First-principles data

formula; symmetry; case; method; remark; result; experimental value
gallium(III) telluride; #166; -; PBE+D3(BJ); -; E_form -0.19 eV per atom; Ga2Te3 (α, F-43m): formation enthalpy -239 kJ/mol
InBNP; #156; -; LDA; -; lowest q = 0 optical phonon frequency ν_opt (minus sign if imaginary) 128.6 cm-1; -
cubic calcium fluoride; -; +2.4% biaxial strain in the (001) plane; PBEsol; -; "energy difference ΔE with respect to the unstrained lattice 8.363 meV atom⁻¹; average in-plane stress (tensile positive) 4.166 GPa"; -
Hf₂Se₃Te; #164; P-3m1 order with 12% unlike pairs; PBE+D3(BJ); -; "theoretical density 7.893 g cm⁻³; average nearest-neighbor distance 2.699 Å; length of lattice vector a 3.749 Å; c 24.94 Å"; -
RuIr4Co3; P2; -; PET-OMat-S (machine-learned potential); without LO-TO splitting; highest optical phonon frequency at Γ 227 cm-1; -
Hf₂RuNi; #139; -; PBE; -; electronic DOS in a window of about ±0.4 eV centered on the Fermi energy 0.781 states/eV per atom; -
Ba₂PbSnF₈; #99; -; PET-MAD-S 1.6+D3(BJ) (machine-learned potential); -; lowest q = 0 optical phonon frequency ν_opt (minus sign if imaginary) 40.41 cm-1; -
TiWAl6; P4/mmm; -2.4% biaxial strain in the (001) plane; r2SCAN; -; lowest q = 0 optical phonon frequency ν_opt (minus sign if imaginary) 142.6 cm-1; -
CoNi₃; #166; -1.5% biaxial strain in the (0001) plane; LDA; -; mean atomic volume 9.8 Å^3/atom; -
La2Co3; Cmce; +2.4% uniaxial strain along [001]; r2SCAN+rVV10; -; "electronic DOS in a window of about ±0.2 eV centered on the Fermi energy 0.877 states/eV per atom; spin polarization P close to the Fermi level -29.49 %; largest on-site spin moment 1.301 μ_B"; unstrained La2Co3 (Cmce): ordered moment 0.35 μB (powder, for Co, neutron diffraction)
Pb3Ge2S5; R-3m; -; LDA; -; E_form -0.48 eV per atom; -
Ba₂ScNbO₆; #123; -0.5% uniaxial strain along [110]; SevenNet-0 (machine-learned potential); -; "energy difference ΔE with respect to the unstrained lattice 0.245 meV atom⁻¹; uniaxial normal stress (compression negative) -1.075 GPa"; -
Nb2MoCo9; P63mc; -; PBE; -; largest on-site spin moment 1.560 μ_B; -
SnSSe; Cc; -1.6% uniaxial strain along [010]; LDA; doubtful; hole effective mass mh* harmonically averaged over directions 0.482 mₑ; -
InSc₄N₅; #160; -; SevenNet-0 (machine-learned potential); -; E_form -1.34 eV per atom; -
SnGeSi; P-3m1; -2.25% uniaxial strain along [11-20]; PBEsol; -; electronic DOS in a window of about ±0.2 eV centered on the Fermi energy 0.069 states/eV per atom; -
Cd3Mg4O7; Imm2; -0.5% uniaxial strain along [010]; LDA; -; "hole effective mass mh* harmonically averaged over directions 1.309 mₑ; energy difference ΔE with respect to the unstrained lattice 0.095 meV atom⁻¹; uniaxial normal stress (compression negative) -0.475 GPa"; -
lithium iodide; #225; at 1 GPa; GW (G0W0@PBE); -; theoretical band gap 6.06 eV; LiI (Fm-3m) at ambient pressure: band gap 5.9 eV
indium monosulfide; -; two-dimensional crystal, -1.6% uniaxial strain in its plane, at right angles to a shortest lattice vector; PBE; -; "average nearest-neighbor distance 2.535 Å; thickness d from the bottommost to the topmost atom 5.203 Å; minimum first-shell coordination distance d_min of S 2.535 Å; maximum first-shell bond length around sulfur 2.544 Å; in-plane lateral strain 0.485 %"; -
spinel CdRh₂O₄; -; -; r2SCAN; -; mean atomic volume 12.2 Å^3/atom; -
CdSnAs2; P3m1; at 3 GPa; r2SCAN; -; electronic DOS in a window of about ±0.2 eV centered on the Fermi energy 0.143 states/eV per atom; -
In4Te2SeS; P3m1; -; PET-OMAD-S+D3(BJ) (machine-learned potential); -; mean atomic volume 29.1 Å^3/atom; -
Ru2PtCuAl2; P4/mmm; -; PBE; -; "theoretical density 10.39 g cm⁻³; average nearest-neighbor distance 2.583 Å; length of lattice vector a 3.040 Å; c 8.905 Å; avg. NN distance at the Pt site (8 neighbors) 2.689 Å"; -
ZrSi2O6; C2; -; PBEsol; -; "theoretical density 2.861 g cm⁻³; average nearest-neighbor distance 1.662 Å; length of lattice vector a 9.922 Å; unit-cell edge length b 4.904 Å; c 5.811 Å; ∠(a, c) of the conventional cell 92.25 °"; -
GaBP2; P3m1; -; LDA; -; "Voigt–Reuss–Hill shear modulus 85.95 GPa; Young's modulus (Voigt–Reuss–Hill average) 207.0 GPa; elastic stiffness coefficient c11 228.4 GPa; elastic stiffness coefficient c12 54.14 GPa; elastic stiffness coefficient c13 41.81 GPa"; -
titanium monoselenide; #62; +0.8% uniaxial strain along [100]; PBEsol; -; "length of lattice vector a 6.453 Å; unit-cell edge length b 3.402 Å; c 6.149 Å; theoretical density 6.241 g cm⁻³; average nearest-neighbor distance 2.517 Å; minimum first-shell coordination distance d_min of Se 2.517 Å"; TiSe (Pnma): a = 6.462, b = 3.494, c = 6.222 Å (diffraction, on the paper's own axes)
β-gallium selenide; -; +2% biaxial strain in the (0001) plane; HSE06@PBE; -; theoretical minimum direct energy gap 1.089 eV; unstrained GaSe (P63/mmc): smallest direct gap 1.97 eV (powder, diffuse reflectance)
Y₃InN₄; #139; -; HSE03; -; theoretical band gap 1.63 eV; -
SnGe3; P63mc; +1% biaxial strain in the (0001) plane, other dimensions held; r2SCAN; -; lowest q = 0 optical phonon frequency ν_opt (minus sign if imaginary) 41.91 cm-1; -
WMoO₆; -; two-dimensional crystal; rev-vdW-DF2; doubtful; electron affinity χ 7.24 eV; -
GaAlN₂; #8; +1% biaxial strain in the (001) plane; PBE; -; "length of lattice vector a 11.77 Å; unit-cell edge length b 3.205 Å; c 7.475 Å; theoretical density 4.567 g cm⁻³; average nearest-neighbor distance 1.930 Å; minimum first-shell coordination distance d_min of Ga 1.959 Å"; -
AgAl; #65; -; PBEsol; -; "electronic DOS in a window of about ±0.2 eV centered on the Fermi energy 0.271 states/eV per atom; average electron speed at the Fermi level 10.55 10⁵ m/s"; -